formula; space group; case; method; remark; result; experiment
In3B4N7; Cm; at 2 GPa; SCAN; -; calculated VBM–CBM gap 2.21 eV; -
InGaP2; P3m1; -; DFT-PBEsol; -; lowest optical phonon frequency at Γ (imaginary shown as negative) 59.87 cm⁻¹; -
3R-MoS2; -; +2.4% uniaxial strain along [11-20], other dimensions held; r2SCAN+rVV10; doubtful; electron effective mass 0.62 mₑ; MoS2 (P63/mmc): electron mass = 0.85 m_e (approximate, electron-doped surface layer, density of order 1e13 cm-2, ARPES)
TiSn2S6; P-3m1; -; PBE+D3(BJ); -; "mass density 4.181 g/cm³; mean distance to the closest neighbouring atom 2.525 Å; length of lattice vector a 3.577 Å; c-axis length 17.12 Å; average of the 3 shortest interatomic distances from the S site 2.525 Å"; -
rhombohedral BaTiO3; R3m; -4.5% uniaxial strain along [0001]; DFT-PBEsol; doubtful; "minimum distance from O to its nearest neighbors 1.906 Å; longest O bond length in the first coordination shell 1.906 Å"; -
Ge2SSe; P2_1/m; -; rev-vdW-DF2; -; hole effective mass mh* harmonically averaged over directions 0.485 mₑ; -
Ag2ZnSiSe4; P-3m1; -; DFT (LDA); -; electronic density of states near the Fermi level (within about 0.2 eV) 0.411 states/eV per atom; -
RhPt; R-3m; -; DFT-PBE; -; formation enthalpy 0.00 eV atom⁻¹; -
cubic double perovskite Ba2ZnWO6; -; +2.4% uniaxial strain along [110]; HSE06@PBE; -; calculated VBM–CBM gap 4.77 eV; -
AlIn; R-3m; -; DFT-PBE; -; average volume per atom 22.3 Å³ per atom; -
Th2S3-type Ti2O3; -; +3% biaxial strain in the (001) plane; DFT-PBE; -; average volume per atom 9.6 Å³ per atom; unstrained Ti2O3 (R-3c): volume = 10.44 Å³/atom (diffraction)
CoCuAl; P3m1; -; DFT-PBE; -; average volume per atom 12.5 Å³ per atom; -
HfAl; P-6m2; +2% uniaxial strain along [1-100], other dimensions held; DFT-PBEsol; -; "mean distance to the closest neighbouring atom 2.982 Å; minimum distance from Hf to its nearest neighbors 2.982 Å; longest Hf bond length in the first coordination shell 3.070 Å"; -
Ga2AlSbAs2; I-4m2; -; DFT-PBEsol; -; "mass density 4.917 g/cm³; mean distance to the closest neighbouring atom 2.501 Å; length of lattice vector a 4.128 Å; c-axis length 17.36 Å; average of the 4 shortest interatomic distances from the Sb site 2.602 Å"; -
La5Pb3Cl; P63/mcm; -; DFT-PBEsol; -; "length of lattice vector a 9.642 Å; c-axis length 6.783 Å; mass density 8.220 g/cm³; mean distance to the closest neighbouring atom 3.188 Å"; -
TiZrO4; R-3m; -; MACE-MPA-0+D3(BJ) (machine-learned potential); -; formation enthalpy -3.24 eV atom⁻¹; TiZrO4 (Pbcn): formation enthalpy = -2024.1 kJ/mol (298 K)